Computed values

Q: What does DFT (PBEsol) give for CsRb₂Cl₃ (P3̄m1, trigonal) (remark: doubtful)?
A: The hole mass (harmonic mean over directions) is 1.647 m_e.

Q: What does DFT (r2SCAN) give for Mn4Ni4BiSb3 (P-43m)?
A: The largest spin moment on one atom is 4.039 μB, the Poisson's ratio (Hill average) is 0.287, the longitudinal speed of sound in a polycrystal is 4.613 km/s, the transverse speed of sound in a polycrystal is 2.522 km/s and the elastic Debye temperature is 323.1 K.

Task: estimate the DFT (r2SCAN) result for K₂AsF₅ (I4mm, tetragonal) (remark: without LO-TO splitting).
Answer: top optical phonon 621 cm⁻¹

Q: What does DFT (r2SCAN) give for Fr5HF4 (I4/m)?
A: The lattice constant a is 9.826 Å, the lattice constant c is 6.214 Å, the density is 6.599 g/cm³ and the mean distance to the nearest neighbour is 3.072 Å.

Q: What does PET-OMAD-S+D3(BJ) (machine-learned potential) give for In₂GaAlP₄ (R3m, rhombohedral)?
A: The energy of formation is -0.27 eV per atom.

Q: What does DFT (r2SCAN) give for ε-Ag₃Sn?
A: The density is 9.753 g/cm³, the mean distance to the nearest neighbour is 2.955 Å, the shortest distance from Ag to its first shell of neighbours is 2.948 Å and the longest distance from Ag to its first shell of neighbours is 3.047 Å.
Experimentally, it has a density of 9.93 g/cm³ (Cu3Ti type (oP8)).

Task: estimate the r2SCAN+D3(BJ) result for SbBiTeSe₂ (Cm, monoclinic).
Answer: volume 30.3 Å³ per atom

Q: What does hybrid DFT (HSE06) give for Na₃As (P6₃/mmc, hexagonal)?
A: The computed smallest direct gap is 0.774 eV.

Task: estimate the EAM (force field) result for PtAu₂Al (I4̄m2, tetragonal) (remark: doubtful: the cell is unstable against strain in DFT).
Answer: shear modulus (Hill average) 33.97 GPa, Young's modulus (Hill average) 95.48 GPa, elastic constant C11 207.2 GPa, elastic constant C12 159.6 GPa, elastic constant C13 152.9 GPa and elastic constant C33 180.9 GPa

Q: What does hybrid DFT (HSE06) give for PtGe₂ (Pnnm, orthorhombic) (+1% biaxial strain parallel to (001))?
A: The density of states within about 0.2 eV of the Fermi level is 0.279 states/eV per atom, the energy relative to the unstrained cell is 3.234 meV/atom and the mean in-plane stress, positive in tension is 3.050 GPa.

Q: What does r2SCAN+rVV10 give for Ge6SeS5 (Cm)?
A: The energy of formation is -0.31 eV per atom.

Q: What does DFT (PBEsol) give for Mo₂Ti₃Mn (R3̄m, rhombohedral) (remark: without LO-TO splitting)?
A: The top optical phonon is 424 cm⁻¹.

Task: estimate the HSE06+D3 result for ScInS3 (P21/m).
Answer: lattice constant a 6.476 Å, lattice constant b 3.848 Å, lattice constant c 10.04 Å, density 3.439 g/cm³, mean distance to the nearest neighbour 2.462 Å and β of the conventional cell 98.84 °

Q: What does hybrid DFT (HSE06) give for Zn₃Si₂GeP₆ (C2, monoclinic)?
A: The volume is 19.4 Å³ per atom.

Q: What does MACE-MPA-0 (machine-learned potential) give for Cu5InAl4 (P4/mmm) (remark: doubtful: it relaxed to a cell whose proportions differ from the given one's by over 8%)?
A: The elastic constant C11 is 89.17 GPa, the elastic constant C12 is 100.2 GPa, the elastic constant C13 is 92.37 GPa, the elastic constant C33 is 112.0 GPa and the elastic constant C44 is 21.69 GPa.

Task: estimate the hybrid DFT (HSE06) result for AgNi₂Ga (P4/mmm, tetragonal) (keeping the PdNi₂Ga lattice) (remark: doubtful: it relaxed to a cell whose proportions differ from the given one's by over 8%; without LO-TO splitting).
Answer: top optical phonon 249 cm⁻¹

Task: estimate the PET-OMat-S (machine-learned potential) result for W₅AlN₆ (P3m1, trigonal).
Answer: volume 11.7 Å³ per atom

Q: What does PET-OMat-S (machine-learned potential) give for InGaAl₄N₆ (Cm, monoclinic)?
A: The elastic Debye temperature is 695.9 K.

Q: What does DFT (PBEsol) give for Sc₂MoAl₃ (R3̄m, rhombohedral)?
A: The resistivity at 300 K is 43.1 μΩ cm.

Task: estimate the rigid-ion Morse (force field) result for Mg2GeO4 (Fd-3m) (-3% uniaxial strain along [001]).
Answer: volume 10.3 Å³ per atom
In the lab, unstrained Mg2GeO4 (Fd-3m) shows a volume of 10.01 Å³/atom (diffraction).

Q: What does DFT (PBEsol) give for La₂TeH₄ (R3̄m, rhombohedral)?
A: The lowest optical phonon at the zone centre (negative if imaginary) is 82.71 cm⁻¹.

Task: estimate the r2SCAN+D3(BJ)-ATM result for K2SnCl2I4 (C2/m) (remark: without LO-TO splitting).
Answer: top optical phonon 272 cm⁻¹

Task: estimate the DFT (r2SCAN) result for Co2Si (Fm-3m) (+1% biaxial strain in the (001) plane) (remark: without LO-TO splitting).
Answer: top optical phonon 426 cm⁻¹

Q: What does DFT (PBEsol) give for GaAl3N4 (C2/m)?
A: The volume is 8.6 Å³ per atom.

Task: estimate the WC result for Ir2Zn3 (R-3m).
Answer: density of states within about 0.2 eV of the Fermi level 0.892 states/eV per atom

Q: What does DFT (r2SCAN) give for Mg₄RhNi (I422, tetragonal)?
A: The resistivity from phonons at 300 K (in the basal plane) is 6.409 μΩ cm, the resistivity from phonons at 300 K (along c) is 14.08 μΩ cm, the electron-phonon coupling constant λ is 0.215 and the electrons' mean free path at 300 K is 16.56 nm.

Task: estimate the GAM result for Ba₂NaO₃ (Immm, orthorhombic).
Answer: density of states within about 0.2 eV of the Fermi level 1.759 states/eV per atom

Q: What does PBEsol+DMFT give for MoN₂ (P6̄m2, hexagonal) (+1.5% biaxial strain parallel to (0001))?
A: The largest lasting moment of a d shell in the paramagnet is 0.000 μB and the largest instantaneous moment of a d shell is 1.676 μB.

Q: What does WC give for NaAg₃SiSe₄ (P4̄3m, cubic)?
A: The computed band gap is 0.67 eV.

Q: What does r2SCAN+rVV10 give for 3R-MoTe₂ (+3% (0001) biaxial strain, out-of-plane dimension fixed)?
A: The energy relative to the unstrained cell is 21.46 meV/atom and the mean in-plane stress, positive in tension is 4.302 GPa.

Task: estimate the HSE06+BSE result for RbK₂LaCl₆ (R3, rhombohedral) (remark: doubtful).
Answer: binding energy of the lowest direct exciton 2.358 eV, energy of the lowest bright exciton 5.077 eV and refractive index at 589 nm with excitons 1.693

Task: estimate the DFT (PBEsol) result for PbPtWO₆ (P312, trigonal) (remark: doubtful: two programs disagree under PBEsol).
Answer: static permittivity 27.2